DFT results

r2SCAN gives cubic Laves phase dysprosium dialuminide a volume per atom of 20.3 Å³/atom.
PBEsol gives Ru3Mo2NiCu2 intermetallic in C222, No. 21 a volume per atom of 13.0 Å³/atom.
MS2 predicts that zinc blende beryllium selenide in F-43m, No. 216 (uniaxial strain ε = -1% along [110]) has a volume per atom of 16.9 Å³/atom.
Experiment gives unstrained RbCdGeAs2 (P-1) a volume of 27.30 Å³/atom (173 K, diffraction). PBE gives RbCdGeAs2 in P-1, No. 2 (uniaxial strain ε = -3.6% along [100]) a volume per atom of 28.7 Å³/atom.
SevenNet-0+D3(BJ) (machine-learned potential) gives BiAuH2F2 in R3m, No. 160 a volume per atom of 16.6 Å³/atom.
In the lab, NiFe (P4/mmm) at ambient pressure shows a volume of 11.49 Å³/atom (diffraction). MACE-MPA-0 (machine-learned potential) predicts that L10 NiFe in P4/mmm, No. 123 (under 6 GPa) has a volume per atom of 11.0 Å³/atom.
PBEsol gives CoNi4Si10 in I4/mmm (-3% uniaxial strain along [100]) a volume per atom of 12.7 Å³/atom.
In the lab, TaAl3 (I4/mmm) shows a volume of 15.75 Å³/atom (293 K, diffraction). optB88-vdW predicts that D022 tantalum trialuminide in I4/mmm, No. 139 has a volume per atom of 15.9 Å³/atom.